First-principles data

C8H8N2O2 in C2/c, at 3 GPa
functional: rVV10
remark: doubtful
hole effective mass mh* harmonically averaged over directions: 2.661 m_e

Ca2NSbZn in P2_1/m
functional: MGGAC
hole effective mass mh* harmonically averaged over directions: 0.254 m_e

CdS in I-4m2, on the lattice of MnS
functional: HSE03
hole effective mass mh* harmonically averaged over directions: 0.406 m_e
observed: unstrained CdS (wurtzite, P63mc): hole mass = 0.8 m_e

GeO6Pd2 in C2/m
functional: rev-vdW-DF2
hole effective mass mh* harmonically averaged over directions: 2.376 m_e

C3H6N6O5 in P21/c, at 6 GPa
functional: optB88-vdW
hole effective mass mh* harmonically averaged over directions: 5.634 m_e

Ag2As2AuK3 in C2/m
functional: r2SCAN meta-GGA
hole effective mass mh* harmonically averaged over directions: 0.481 m_e

As2TeO6 in Aea2
functional: r2SCAN meta-GGA
hole effective mass mh* harmonically averaged over directions: 2.611 m_e
median energy of optical transitions: 8.051 eV

MgO in Pm-3m, at 4 GPa
functional: LMBJ
hole effective mass mh* harmonically averaged over directions: 1.206 m_e

As2O3 in R3m
functional: SCAN+rVV10
hole effective mass mh* harmonically averaged over directions: 1.065 m_e

layered perovskite O4Sr2Ti
functional: DFT (PBEsol)
hole effective mass mh* harmonically averaged over directions: 1.456 m_e

Ga2O3 in Pnma
functional: rev-vdW-DF2
hole effective mass mh* harmonically averaged over directions: 2.941 m_e

AgF3Li2 in P-3m1, at 6 GPa
functional: DFT (PBEsol)
remark: doubtful
hole effective mass mh* harmonically averaged over directions: 2.317 m_e

SrY2Te4 in P2/m
functional: DFT (PBEsol)
hole effective mass mh* harmonically averaged over directions: 0.299 m_e
polycrystalline shear modulus in the Voigt-Reuss-Hill approximation: 20.61 GPa
modulus of elasticity (Hill average): 51.18 GPa
Poisson's ratio (Voigt–Reuss–Hill average): 0.242
longitudinal sound velocity vl (polycrystalline): 3.408 km/s

F6Rb3Sb in R3, +2% biaxial strain in the (0001) plane
functional: DFT (PBEsol)
remark: doubtful
hole effective mass mh* harmonically averaged over directions: 5.597 m_e

ClH4InNa2O4 in P4/nmm
functional: DFT (PBEsol)
remark: doubtful
hole effective mass mh* harmonically averaged over directions: 5.871 m_e

FeSi2 in Cmce, -1% biaxial strain in the (010) plane
functional: DFT (PBEsol)
hole effective mass mh* harmonically averaged over directions: 0.259 m_e
E_strain: 3.097 meV atom⁻¹
average in-plane stress (σxx + σyy)/2 (tensile > 0): -4.147 GPa
observed: unstrained FeSi2 (Cmce): hole mass = 0.9 m_e (multi-band fit to Udono's measured conductivity)

Ag2S2Sr in I4_1/amd
functional: mBEEF
hole effective mass mh* harmonically averaged over directions: 0.589 m_e

Mg2Pb2SSe3 in P3m1
functional: r2SCAN meta-GGA
hole effective mass mh* harmonically averaged over directions: 1.066 m_e

Zn2SSe in Cm, -1% uniaxial strain along [100]
functional: DFT-LDA
hole effective mass mh* harmonically averaged over directions: 0.333 m_e

BrClI2N4Zr4 in Aem2
functional: SOGGA
hole effective mass mh* harmonically averaged over directions: 0.734 m_e

Mg4SnSiO8 in P3m1, +2% uniaxial strain along [1-100], other dimensions held
functional: r2SCAN meta-GGA
hole effective mass mh* harmonically averaged over directions: 3.497 m_e
E_strain: 1.615 meV atom⁻¹
stress along the uniaxial loading direction (positive for tension): 2.606 GPa

GeO8ScSiTa in I-4m2, +2.4% biaxial strain in the (001) plane
functional: r2SCAN meta-GGA
hole effective mass mh* harmonically averaged over directions: 2.570 m_e
E_strain: 13.41 meV atom⁻¹
average in-plane stress (σxx + σyy)/2 (tensile > 0): 8.306 GPa

CO14 in R-3m
functional: r²SCAN+rVV10+SOC
remark: doubtful
hole effective mass mh* harmonically averaged over directions: 7.340 m_e

GaInMgO4 in R3m, +1.6% biaxial strain in the (0001) plane
functional: optB88-vdW
remark: doubtful
hole effective mass mh* harmonically averaged over directions: 2.481 m_e